| crystal | symmetry | system | measured | theory | remark | CBM depth below vacuum [eV] |
|---|---|---|---|---|---|---|
| ordered Ga₀.₄Al₀.₆P₀.₆As₀.₄(112̄0) surface | R3m, no. 160 | 7.9 Å thin film | - | GGA-PBE | - | 4.2 |
| InGaSbBi(112̄0) surface | R3m, no. 160 | 4.5 Å thin film | - | GGA-PBEsol | - | 3.8 |
| gallium arsenide (GaAs) | - | (110) slab, ≈10-Å-thick layer | - | r2SCAN+rVV10 | - | 4.2 |
| epsilon-gallium selenide | - | 2D slab, 2-layer | GaSe (phase not stated): electron affinity 3.35 eV | LDA | - | 4.1 |
| lithium iodide (LiI) | - | (110) slab, thickness ~11 Å, Br replacing the outermost I atoms | - | HSE06@PBE | - | 1.8 |
| MoSeTe | R3m, no. 160 | 2D slab, 3-layer | - | HSE06@PBE | doubtful: the step to a band edge, which was taken from another method's bands, may not hold here | 4.8 |
| Ge₂BiSb₃Te₈ | Cm, no. 8 | 2D slab, 1-layer | - | r2SCAN+rVV10 | doubtful | 4.2 |
| Mo2S3Se | Cm | sheet, 1 layer | - | LDA | doubtful | 4.6 |
| ZnSiN2 | R3m | (11-20) surface, 6.2 Å film | - | HSE06@PBE | - | 3.9 |
| Ge₃AsP₂ | - | 2D slab | - | r²SCAN | doubtful | 3.9 |
| WSTe | R3m, no. 160 | 2D slab, 1-layer | - | PBE+D3(BJ) | doubtful | 4.4 |
| Ge5C | P3m1 | (11-20) surface, 7.5 Å film | - | LDA | - | 4.7 |
| Ga₁₀InAlTe₁₀Se₂ | - | 2D slab | - | PBEsol+D3 | doubtful | 3.6 |
| cuprite-type silver oxide(111) surface | - | 11.1 Å thin film | - | r²SCAN | - | 4.5 |
| alpha-quartz germanium dioxide(0001) surface | - | 5.8 Å thin film | - | HSE | - | 5.9 |
| lithium tetrafluoroaluminate (LiAlF₄) | - | (110) slab, thickness ~9 Å, Cl replacing the outermost F atoms | - | GGA-PBEsol | - | 2.9 |
| lanthanum lutetium oxide (LaLuO₃) | - | (112̄0) slab, around 8 Å in thickness, indices relative to the ordered structure's axes | - | HSE06@PBE | - | 1.1 |
| tetragonal strontium titanate(100) surface | - | 11.1 Å thin film | SrTiO3 (Pm-3m): electron affinity 3.9 eV | PBE+U | - | 3.1 |
| MoO3-II | P21/m | sheet, 2 layers | MoO3 (Pnma): electron affinity 6.4 eV | rev-vdW-DF2 | - | 7.0 |
| InGaP2 | P3m1 | (11-20) surface, 4.0 Å film | - | PBEsol+D3 | - | 3.7 |
| cadmium telluride (CdTe) | - | (110) slab, thickness ~12 Å, S replacing the outermost Te atoms | - | HSE06@PBE | - | 4.4 |
| CuLiCl₂(112̄0) surface | P3m1, no. 156 | 7.8 Å thin film | - | r²SCAN | - | 2.7 |
| ordered In₀.₅Ga₀.₅P₀.₅As₀.₅(112̄0) surface | R3m, no. 160 | 8.3 Å thin film | - | HSE06@PBE | - | 3.7 |
| ZnTe | F-43m | (110) surface, 12.9 Å film | ZnTe (F-43m): electron affinity 3.53 eV | GGA-PBE | - | 3.4 |
| galena (lead sulfide) | - | (001) face, 6.0 Å thin film | PbS (Fm-3m): electron affinity 4.6 eV (300 K) | PBE0@PBE | - | 2.4 |
| P | - | Sb substituting for P in a sheet, 12.5% Sb | - | WC | doubtful | 4.2 |
| Al2O3 | P3121 | (0001) surface, 5.5 Å film | Al2O3 (amorphous): electron affinity 3 eV | GGA-PBEsol | - | 3.4 |
| Ti₂N₂O(010) surface | Cmc2₁, no. 36 | 12.0 Å thin film | - | WC | - | 2.3 |
| rocksalt calcium sulfide(001) surface | - | 5.6 Å thin film | - | GGA-PBEsol | - | 2.4 |
| RbBSe₃(010) surface | P2₁/c, no. 14 | 6.1 Å thin film | - | revPBE+D3(BJ) | - | 1.8 |
| BeGeAs₂(112̄0) surface | R3m, no. 160 | 7.6 Å thin film | - | RPBE | - | 4.5 |
| Ti₂LaKO₆(100) surface | I4̄2m, no. 121 | 11.1 Å thin film | - | GGA-PBEsol | - | 3.7 |